Simulation summary

hexagonal NbAu2 [P6/mmm]
functional: HSE06+D3
length of lattice vector a: 4.586 Å
unit-cell parameter c: 2.686 Å
lab value: a = 4.61, c = 2.72 Å (diffraction)

trigonal Cr2N (dichromium nitride) [P-31m]
functional: AM05
length of lattice vector a: 4.716 Å
unit-cell parameter c: 4.347 Å
lab value: a = 4.806, c = 4.479 Å (ε-Cr2N, hcp Cr with ordered N, N-rich phase boundary, superstructure cell)

D019 yttrium trialuminide
functional: HSE
ΔHf: -0.5 eV per atom
lab value: formation enthalpy -185.6 kJ/mol (Calvet calorimetry)

AlB2-type ScB2 [P6/mmm]
functional: HSE
ΔHf: -0.9 eV per atom
lab value: formation enthalpy -307 kJ/mol (298 K, solute-solvent drop calorimetry)

T′-neodymium cuprate [I4/mmm]
functional: HSE
remark: 4f levels left out
theoretical bandgap: 2.3 eV

half-Heusler LuPtBi [F-43m]
functional: vdW-DF3-opt2
V/N: 24 A^3/atom

tetragonal barium molybdate
functional: revTPSS
length of lattice vector a: 5.626 Å
unit-cell parameter c: 12.772 Å
lab value: a = 5.58, c = 12.82 Å (scheelite, synchrotron powder X-ray diffraction)

orthorhombic cobalt monophosphide
functional: r2SCAN+D4
net spin moment: 0.1 μ_B/atom

tetragonal HoVO4 (holmium orthovanadate) [I41/amd]
functional: r2SCAN+D4
ΔHf: -3.4 eV per atom

Dy4GaSbS9 [Aea2]
functional: optB88-vdW
length of lattice vector a: 13.524 Å
unit cell dimension b: 13.845 Å
unit-cell parameter c: 14.067 Å
lab value: a = 13.476, b = 13.81, c = 14.011 Å (293 K, diffraction, on the paper's own axes)

olivine-type lithium magnesium phosphate
functional: HSE06+D3
electronic dielectric constant: 2.56

lacunar spinel AlV4S8 [F-43m]
functional: vdW-DF-cx
net spin moment: 0.1 μ_B/atom

B2 cobalt aluminide [Pm-3m]
functional: MS2
local spin moment on Co: 0.63 μ_B

orthorhombic Ir2S3 (iridium(III) sulfide) [Pbcn]
functional: r²SCAN
length of lattice vector a: 8.507 Å
unit cell dimension b: 6.030 Å
unit-cell parameter c: 6.172 Å

cubic GdN (gadolinium nitride) [Fm-3m]
functional: r²SCAN
binding energy per atom relative to free atoms: 6.18 eV per atom

A15 Nb3Ge [Pm-3n]
functional: GGA-PBE
P-wave velocity: 5.44 km/s
transverse sound speed cT: 2.61 km/s
Debye temperature: 338 K
lab value: longitudinal speed of sound 5.78 km/s (300 K), transverse speed of sound 2.9 km/s (300 K), Debye temperature 302 K

γ-nickel orthosilicate
functional: RPBE
elastic tensor component C33: 290 GPa
elastic tensor component C44: 82.1 GPa
elastic tensor component C66: 82.1 GPa
lab value: C44 106 GPa (spinel, single crystal, 298 K)

tetragonal diiron boride [I4/mcm]
functional: rVV10
net spin moment: 1.2 μ_B/atom
lab value: saturation moment per atom 1.27 μB (CuAl2 type)

Heusler Ni2VGa
functional: rev-vdW-DF2
ΔHf: -0.3 eV per atom

CdSb-type zinc monoantimonide
functional: PBE0
elastic tensor component C33: 98.6 GPa
elastic tensor component C44: 23.3 GPa
elastic tensor component C66: 37.6 GPa

monoclinic Rb2Zn3(SeO3)4 [P21/c]
functional: BEEF-vdW
length of lattice vector a: 14.431 Å
unit cell dimension b: 7.413 Å
unit-cell parameter c: 15.010 Å
unit-cell angle β: 94.17 degrees

Ba2YCu3O7 [Pmmm]
functional: RPBE
V/N: 14 A^3/atom
lab value: volume 13.24 Å³/atom (diffraction)

cubic CaFe4Sb12 [Im-3]
functional: r2SCANh
length of lattice vector a: 9.228 Å
lab value: a = 9.171 Å (skutterudite)

hexagonal Ce7Ni3 [P63mc]
functional: r2SCAN+D3
remark: it relaxed far from the starting structure; in its own antiferromagnetic order
net spin moment: 0.0 μ_B/atom